ScZrSnN (P-6m2) by SevenNet-0 (machine-learned potential) → lowest optical phonon frequency at Γ (imaginary shown as negative) 54.95 cm⁻¹
MgZn2O3 (#119) by r2SCAN → calculated E_gap 1.96 eV; vs experimental value: MgZn2O3 (alloy, P63mc): band gap 3.99 eV (film, optical transmission)
MgCd2ZnO4 (#38) by PBEsol → cell volume per atom 13.8 Å3/atom
Ti2Nb (I4/mmm) by LAK → cell volume per atom 18.4 Å3/atom
Al4GeSnO10 (Amm2) by SevenNet-0+D3(BJ) (machine-learned potential) → VRH shear modulus G 84.27 GPa, isotropic Young's modulus in the Voigt–Reuss–Hill (VRH) scheme 218.9 GPa, polycrystalline Poisson's ratio ν (Hill average) 0.298, longitudinal sound speed in the polycrystalline material 8.061 km s⁻¹, aggregate shear-wave velocity V_S 4.320 km s⁻¹, Debye characteristic temperature from elastic data 654.8 K
SnHfO3 (#160) by BLYP → lowest optical phonon frequency at Γ (imaginary shown as negative) 107.0 cm⁻¹
Pd3Cu (I4/mmm) by PBEsol → lowest optical phonon frequency at Γ (imaginary shown as negative) 129.3 cm⁻¹
CdIn2SiO6 (R-3) by AM05 → E_f -1.69 eV/atom
Pb3Sn3Se2S4 (#1) by revTPSS (remark: doubtful: it includes the strain energy of another functional's geometry) → enthalpy of mixing ΔH_mix from the R3m end members PbSnSe2 and PbSnS2 4.555 meV per atom
LaLuNiCu (Amm2) by PBEsol → E_f -0.26 eV/atom
FrLuSe2 (#166) by r2SCAN → low-frequency dielectric constant 12.3
ZrAu4Ag (#12) by LDA (VWN) → calculated E_gap 0.00 eV
BaCF (C2/m), -1.2% biaxial strain in the (001) plane by r2SCAN (remark: without LO-TO splitting) → highest optical phonon frequency at Γ 1908 cm⁻¹
Ag5Au (#47) by EAM (force field) → highest Gamma-point phonon wavenumber of the calculated cell 173.7 cm⁻¹
In2GaTe2Se (#164), (11-20)-plane biaxial strain: +1.5% by r2SCAN+SOC → calculated E_gap 0.00 eV
WC-type ZrTe, (10-10)-plane biaxial strain: +0.8% by PBEsol → electronic density of states near the Fermi level (within about 0.2 eV) 0.139 states/eV per atom, E_strained − E_unstrained 1.649 meV per atom, direction-averaged in-plane stress σ_ip (positive for tension) 1.468 GPa, mean carrier speed at the Fermi energy 2.556 10⁵ m/s
Pt3Cd (Pm-3m) by PBEsol → lowest optical phonon frequency at Γ (imaginary shown as negative) 115.4 cm⁻¹
TaCu3Al2 (#123) by revTPSS → cell volume per atom 13.3 Å3/atom
Zn3STe2 (#21) by HSE06 → calculated E_gap 1.18 eV
AlB3P2As2 (#156), (0001)-plane biaxial strain: -1% by r2SCAN → cell volume per atom 14.4 Å3/atom
MgAg2GeSe4 (I-42m), on the lattice of MgAg2SnSe4 by HSE06 → calculated E_gap 1.10 eV
Cd2In2O5 (#160) by PBEsol → VRH shear modulus G 26.65 GPa, isotropic Young's modulus in the Voigt–Reuss–Hill (VRH) scheme 74.89 GPa, single-crystal elastic constant C11 175.9 GPa, single-crystal elastic constant C12 133.5 GPa, single-crystal elastic constant C13 92.71 GPa, single-crystal elastic constant C33 194.9 GPa
CuCdHgAs2O8 (#1) by SevenNet-l3i5 (machine-learned potential) → E_f -0.98 eV/atom
Ba2IrO4 (I4/mmm), -1.5% uniaxial strain along [110] by optB88-vdW → cell volume per atom 15.8 Å3/atom
CsAgTe (#187) by RPA@r2SCAN → E_f -0.80 eV/atom
NaNbO2 (#160) by r2SCAN → unit-cell edge length a 2.949 angstrom, c-axis length 17.51 angstrom, ρ_calc 5.586 g cm⁻³, mean nearest-neighbour distance 2.188 angstrom, avg. distance from Na to its 6 NNs 2.343 angstrom
Ti2FeIr2PdAl2 (#115), (001)-plane biaxial strain: +1% by HSE12s → calculated E_gap 0.00 eV
BaAgGaGe2 (#119) by PET-MAD-S 1.6 (machine-learned potential) → lowest optical phonon frequency at Γ (imaginary shown as negative) 25.27 cm⁻¹
MgAg2SiSe4 (#121), uniaxially strained by +1.5% along [001] by r2SCAN+SOC → E_strained − E_unstrained 0.577 meV per atom, uniaxial tensile stress (negative in compression) 0.498 GPa
CdAs2 (#98) by PET-OMat-S (machine-learned potential) → average lattice thermal conductivity at 300 K 1.921 W/m-K, 300 K lattice thermal conductivity (LTC) transverse to the c axis 1.423 W/m-K, phonon thermal conductivity along the c-axis at 300 K 2.917 W/m-K, directionally averaged lattice thermal conductivity at 300 K without isotope scattering 1.930 W/m-K
CdGa2Se2Te2 (#5) by r2SCAN → avg. distance from Ga to its 4 NNs 2.531 angstrom
Cu4Hg2SiGeS8 (#6), uniaxially strained by -1% along [100] by CAM-B3LYP → calculated E_gap 4.29 eV